{"formula": "FeGaO2Cl2", "case": "sheet", "xc": "HSE06 hybrid DFT", "largest single-site spin moment (m_max) [μB]": 4.120}
{"formula": "rhombohedral ordered Sr0.5Ca0.5O", "sg": "#166", "xc": "DFT-LDA", "remark": "doubtful: the differences between the cells may be largely numerical noise or rounding", "orientationally averaged effective hole mass (harmonic average) [m₀]": 0.810}
{"formula": "NiAs-type NiBi", "sg": "#194", "case": "uniaxial [0001] strain of +1%", "xc": "GGA-PBEsol", "remark": "without LO-TO splitting", "highest phonon wavenumber at q = 0 (without LO–TO splitting) [cm^-1]": 214}
{"formula": "orthorhombic ordered Hf0.5Ti0.5O2", "sg": "#31", "xc": "vdW-DF-C09", "orientationally averaged effective hole mass (harmonic average) [m₀]": 1.960}
{"formula": "orthorhombic Ta-W compound TaW3", "sg": "#65", "xc": "PET-OMAD-S (machine-learned potential)", "softest optical mode frequency at q = 0 (negative if unstable) [cm^-1]": 87.47}
{"formula": "Lu4Ti3O12", "sg": "R-3", "xc": "GGA-PBEsol", "ΔH_f [eV atom⁻¹]": -3.40}
{"formula": "alpha-alane (AlH3)", "case": "uniaxial [0001] strain of -1%", "experiment": "unstrained AlH3 (R-3c): optical gap = 3.72 eV (powder, UV-vis diffuse reflectance absorption edge)", "xc": "GW (G0W0@PBE)", "calculated energy band gap [eV]": 4.34}
{"formula": "triclinic Se7 Ta2 Te1 W2", "sg": "#1", "case": "under uniaxial strain of +2.4% in the [001] direction, other dimensions fixed", "xc": "revTPSS", "calculated energy band gap [eV]": 0.00}
{"formula": "rhombohedral LuFe2O4 (lutetium iron oxide)", "sg": "#166", "case": "collinear AFM, moments changing sign from one (10-10) plane to the next", "experiment": "LuFe2O4 (R-3m): volume = 12.34 Å³/atom (diffraction)", "xc": "GGA-PBEsol", "volume [Å^3/atom]": 11.8}
{"formula": "Ag8Cu7Al", "sg": "P3m1", "xc": "GGA-PBE", "ΔH_f [eV atom⁻¹]": 0.07}
{"formula": "trigonal YLuO3 (yttrium lutetium oxide)", "sg": "#156", "case": "+2% (11-20) biaxial strain, out-of-plane dimension fixed", "xc": "HSE06@PBE", "calculated energy band gap [eV]": 5.64}
{"formula": "hexagonal MoP (molybdenum phosphide)", "sg": "#187", "case": "-2.25% (0001) biaxial strain, out-of-plane dimension fixed", "xc": "GGA-PBE", "average nearest-neighbor distance [Å]": 2.428, "shortest Mo–neighbor distance in the first coordination shell [Å]": 2.428, "distance from Mo to its farthest first-shell neighbor [Å]": 2.428}
{"formula": "trigonal Al1 As1 Ga2 P2", "sg": "#156", "xc": "GW (G0W0@LDA)", "calculated energy band gap [eV]": 2.03}
{"formula": "Mn2FeCo", "sg": "P4mm", "case": "+0.75% biaxial strain in the (110) plane", "xc": "GGA-PBEsol", "D(E) averaged from about 0.2 eV below to about 0.2 eV above E_F [states/eV per atom]": 0.979, "average v_F [10⁵ m/s]": 1.877, "spin polarization near E_F [%]": 54.90, "largest single-site spin moment (m_max) [μB]": 2.584}
{"formula": "Ba4Hf3ZrS12", "sg": "P-1", "xc": "r2SCAN meta-GGA", "remark": "doubtful", "orientationally averaged effective hole mass (harmonic average) [m₀]": 0.411}
{"formula": "GaAlO3", "sg": "Pmn21", "case": "-1% biaxial strain in the (001) plane", "xc": "GGA-PBEsol", "distance from Al to its farthest first-shell neighbor [Å]": 1.804, "ε_⊥ (normal to the (001) plane) [%]": -0.032}
{"formula": "B2 IrAl", "sg": "#221", "xc": "revPBE", "average v_F [10⁵ m/s]": 4.601}
{"formula": "InS", "sg": "Fm-3m", "experiment": "InS (Pnnm): band gap = 1.9 eV (single crystal, 300 K, optical measurements)", "xc": "r2SCAN meta-GGA", "calculated energy band gap [eV]": 0.00}
{"formula": "monoclinic ScGa3O6 (scandium gallium oxide)", "sg": "#8", "case": "(001) biaxial strain, ε = +3%", "xc": "GGA-PBEsol", "m_e* [m₀]": 0.28}
{"formula": "trigonal Ca2 F1 N1", "sg": "#164", "xc": "GLLB-SC", "remark": "doubtful", "orientationally averaged effective hole mass (harmonic average) [m₀]": 1.939}
{"formula": "elpasolite Cs2LiLaCl6", "case": "applied [001]–[110] shear of +2.25%", "xc": "GGA-PBEsol", "strain energy per atom [meV per atom]": 0.478, "shearing stress (τ) [GPa]": 0.230}
{"formula": "tetragonal CsGaF4 (cesium gallium fluoride)", "sg": "#119", "xc": "DFT-LDA", "K_0 [GPa]": 29}
{"formula": "rhombohedral Mg2 O6 Si1 Ti1", "sg": "#146", "case": "under uniaxial strain of -3.6% in the [0001] direction, other dimensions fixed", "xc": "GGA-PBEsol", "orientationally averaged effective hole mass (harmonic average) [m₀]": 1.248, "strain energy per atom [meV per atom]": 12.26, "tension-positive uniaxial stress [GPa]": -11.19}
{"formula": "orthorhombic Pt-Al compound PtAl7", "sg": "#65", "xc": "EAM (force field)", "softest optical mode frequency at q = 0 (negative if unstable) [cm^-1]": 81.45}